First-principles data

When Hf substituting for Ta in ferroelectric LiTaO3 (space group R3c) (12.5% Hf) is calculated with BLYP, the total spin moment m<sub>s</sub> of the cell is 1 μB and the largest atomic spin magnetic moment is 0.099 μB. When the (100) surface of Mg3Zn2O5 (space group C2/m) (13.1 Å film) is calculated with PBE, the average nearest-neighbor distance is 2.032 angstrom, the slab thickness between the outermost nuclei is 12.20 angstrom and the minimum atomic pair distance r<sub>min</sub> is 1.877 angstrom. When an atomically thin sheet of rhombohedral Cl2 N2 Sb1 V1 (space group R3m, No. 160) (1-layer slab) is calculated with vdW-DF-C09, the DOS within ~0.2 eV of E<sub>F</sub> is 0.389 states/eV per atom, the spin polarization ratio near the Fermi energy is 16.93 % and the largest atomic spin magnetic moment is 0.327 μB. We ran optB88-vdW on the (111) face of cubic YB<sub>6</sub> (yttrium hexaboride) (space group Pm-3m, No. 221) (thickness t = 11.8 Å) and found that its E<sub>vac</sub> − E<sub>F</sub> is 4.5 eV. Experiment gives YB6 (Pm-3m) a work function of 2.2 eV. We ran r2SCAN on TaWC (space group P3m1) and found that its cell length a is 3.087 angstrom and its c-axis length is 4.756 angstrom. When the (100) face of orthorhombic Ge1 O4 Si1 (space group Cmmm, No. 65) (thickness t = 15.2 Å) is calculated with HSE06@PBE, the theoretical E<sub>g</sub> (direct) is 4.820 eV. When As<sub>Se</sub> (site 3 of 3) in orthorhombic Mo1 Se6 Te2 W3 (space group Pmm2, No. 25) (1 out of 12) is calculated with LDA (remark: doubtful), the total spin moment m<sub>s</sub> of the cell is 0.000 μB and the largest atomic spin magnetic moment is 0.000 μB. We ran SCAN on neutral Vac<sub>B</sub> in hexagonal B1 Sn1 Ti2 (space group P6<sub>3</sub>/mmc, No. 194) (32-atom supercell, elemental reference states) (remark: doubtful: it includes the strain energy of another functional's geometry) and found that its energy of formation is 2.1 eV. We ran HSE06@PBE on the (11-20) face of trigonal ZnSiN<sub>2</sub> (zinc silicon nitride) (space group P3m1, No. 156) (thickness t = 4.6 Å) and found that its ionization energy is 6.6 eV. When monoclinic Al1 Ga2 N3 (space group Cm, No. 8) is calculated with MS2, the theoretical maximum gap around the Fermi energy is 2.744 eV and the theoretical E<sub>LUMO</sub> − E<sub>HOMO</sub> is 2.744 eV. Experimentally, Al1 Ga2 N3 (alloy, P63mc) has a band gap of 4.09 eV (film, photoluminescence peak). When a film, in (100) orientation, of Ag1 O1 P1 Th1 (thickness: approx. 8 Å, indexing: ordered cell, substitution: Sn for outermost Th) is calculated with r2SCAN+SOC, the theoretical energy band gap is 0.0 eV. When orthorhombic O8 Si3 Ti1 (space group Immm, No. 71) is calculated with MACE-MPA-0+D3(BJ) (machine-learned potential), the average volume per atom is 9 Å^3/atom.